Simulation summary

At the r2SCAN meta-GGA level, LaY<sub>2</sub>Al<sub>6</sub> in No. 191 shows a shear modulus of 56.8 GPa, an E-modulus of 135 GPa, a transverse contraction ratio of 0.19, a density ρ of 3.99 g/cm³, a bulk modulus of 66.2 GPa and a universal elastic anisotropy index of 1.3.
At the r²SCAN+rVV10 level, Cs<sub>3</sub>Sn<sub>2</sub>Cl<sub>7</sub> in No. 139 shows an electron DOS effective mass of 0.88 m_e, a conduction band effective density of states N<sub>c</sub> at 300 K of 2.1e+19 per cm³, an E<sub>CB2</sub> − E<sub>CB1</sub> of 0.00 eV, a valence-band hole effective mass of 0.21 m_e, a hole DOS effective mass of 0.55 m_e and an effective valence band density of states (300 K) of 1e+19 per cm³.
At the r2SCAN meta-GGA level, Sc2MnAl3 in R-3m shows a net magnetization of 0.00 Bohr magnetons per atom.
At the r2SCAN meta-GGA level, Ca2Pd2Sn in Immm shows a mean net atomic charge of Ca from Bader analysis of 1.38 e, a mean net atomic charge of Pd from Bader analysis of -1.11 e and a mean net atomic charge of Sn from Bader analysis of -0.55 e.
At the r²SCAN+rVV10 level, RbLi3Te2 in C2/m shows a nearest-neighbour Li–Te distance of 2.61 Å, a shortest Li–Li bond length of 2.67 Å and a nearest-neighbour Rb–Te distance of 3.75 Å.
According to r2SCAN meta-GGA, La<sub>2</sub>AuGaAl<sub>6</sub> in No. 99 has a bare conduction-electron plasma energy E<sub>p</sub> of 2.59 eV, a lowest of the three principal unscreened plasma energies of 2.02 eV, a lowest-energy plasmon of 13.47 eV, a localized surface plasmon resonance quality factor −ε<sub>1</sub>/ε<sub>2</sub> at 633 nm of 0.15, a total solar absorptance of an opaque surface of 38 % and a daylight transmission at 10 nm thickness of 18 %.
At the r²SCAN+rVV10 level, Cu<sub>2</sub>ZnGeTe<sub>4</sub> in No. 121 shows a copper electric field gradient (V<sub>zz</sub>) of -0.92 ×10²¹ V/m², an electric field gradient asymmetry η at the copper nucleus of 0.00, a Cu NQCC (absolute value) of 4.91 MHz, a highest nuclear quadrupole resonance frequency of copper of 2.45 MHz, a zinc electric field gradient (V<sub>zz</sub>) of 0.62 ×10²¹ V/m² and an electric field gradient asymmetry η at the zinc nucleus of 0.00.
According to r2SCAN meta-GGA, Mg5AlSn4 in P4/mmm has a computed band gap including spin-orbit coupling of 0.00 eV.
At the r²SCAN + SOC level, monoclinic C10H8AgN3O2 in No. 13 shows a SOC-corrected r2SCAN band gap of 1.04 eV.
At the r²SCAN+U level, Mg<sub>14</sub>CoCrO<sub>16</sub> in No. 47 shows a mean Mg Bader volume of 4.5 Å³, a mean Co Bader volume of 10.0 Å³, a mean Cr Bader volume of 8.1 Å³ and a mean O Bader volume of 13.7 Å³.
At the r2SCAN meta-GGA level, NiRhPd<sub>14</sub> in No. 38 shows a net magnetization of 0.51 Bohr magnetons per atom.
According to r²SCAN shifted to the HSE06 gap, Nd<sub>2</sub>Cu<sub>2</sub>O<sub>2</sub>SeS in No. 99 (remark: 4f levels left out) has a computed blueshift of the absorption onset from the bandgap of 0.07 eV, an optical absorption edge at 10 μm⁻¹ (direct transitions only) of 3.48 eV, a direct absorption coefficient at 589 nm of 0.00 per μm and a theoretical maximum power conversion efficiency of a 0.5 μm thick solar cell from direct absorption of 7.7 %.
According to r²SCAN+rVV10 shifted to the HSE06 gap, K<sub>4</sub>V<sub>2</sub>S<sub>7</sub> in No. 12 has a static index of refraction (electronic only) of 2.38, an optical dielectric constant of 5.68, a RI at 589 nm of 3.34, a Δn (long-wavelength limit) of 0.156, a birefringence Δn at 589 nm of 1.420 and an optical absorption edge at 1 μm⁻¹ (direct transitions only) of 1.85 eV.
At the r2SCAN meta-GGA level, La<sub>6</sub>Pd<sub>13</sub>Cd<sub>4</sub> in No. 229 shows a shear modulus of 34.6 GPa, an E-modulus of 92.8 GPa, a transverse contraction ratio of 0.34, a density ρ of 9.14 g/cm³, a bulk modulus of 97.7 GPa and a universal elastic anisotropy index of 0.55.
According to r²SCAN + SOC, SnGeS3 in P21/c has a SOC-corrected r2SCAN band gap of 1.65 eV. In the lab, SnGeS3 (P21/c) shows a band gap of 2.23 eV.
According to r2SCAN meta-GGA, tetragonal DyNi2Si2 in I4/mmm has a L* (CIELAB colour) of 70, an a* coordinate in CIELAB color space of 9, a CIE b* of 3 and a C* of 9.
According to r2SCAN meta-GGA, Na<sub>3</sub>Tm<sub>3</sub>ZrS<sub>8</sub> in No. 166 has an average volume per atom of 23.0 Å³/atom.
At the r2SCAN meta-GGA level, Sr4ZnGa2 in I4/mmm shows a n(Zn 3d) per atom summed over filled states of 10, a centroid of the occupied Zn 3d PDOS (E<sub>F</sub> = 0) of -7.14 eV, a n(Ga 4s) per atom summed over filled states of 1.7, a centroid of the occupied Ga 4s PDOS (E<sub>F</sub> = 0) of -5.55 eV, a n(Ga 4p) per atom summed over filled states of 3.1 and a centroid of the occupied Ga 4p PDOS (E<sub>F</sub> = 0) of -0.89 eV.
According to r²SCAN+rVV10, In<sub>3</sub>AsSe<sub>3</sub> in No. 31 has an arsenic electric field gradient (V<sub>zz</sub>) of -2.66 ×10²¹ V/m², an electric field gradient asymmetry η at the arsenic nucleus of 0.51, an As NQCC (absolute value) of 20.0 MHz and a highest nuclear quadrupole resonance frequency of arsenic of 10.4 MHz.
At the r²SCAN + SOC level, CoNi<sub>6</sub>Rh in No. 123 shows a MCA constant of -0.76 MJ/m³, a MCA energy of -0.060 meV per magnetic atom and a spin magnetisation of 0.99 T.
At the r2SCAN meta-GGA level, HfTaN in No. 12 shows a n(Hf 5d) per atom summed over filled states of 2.8, a centroid of the occupied Hf 5d PDOS (E<sub>F</sub> = 0) of -2.90 eV, a n(Ta 5d) per atom summed over filled states of 3.6, a centroid of the occupied Ta 5d PDOS (E<sub>F</sub> = 0) of -2.86 eV, a n(N 2p) per atom summed over filled states of 4.1 and a centroid of the occupied N 2p PDOS (E<sub>F</sub> = 0) of -6.24 eV.
At the r²SCAN + SOC level, Li<sub>4</sub>PdHfO<sub>6</sub> in No. 5 shows a SOC-corrected r2SCAN band gap of 2.20 eV.
At the r2SCAN meta-GGA level, Ca2Fe3B5 in C2 shows a net magnetization of 0.00 Bohr magnetons per atom.
At the r2SCAN meta-GGA level, Sr<sub>3</sub>Au<sub>4</sub>Zn<sub>2</sub>In<sub>2</sub> in No. 164 shows a daylight transmission at 10 nm thickness of 35 %, a width of the energy range where the principal components of Re ε differ in sign of 0.00 eV and an interband ε<sub>2</sub> averaged over 800–2500 nm of 29.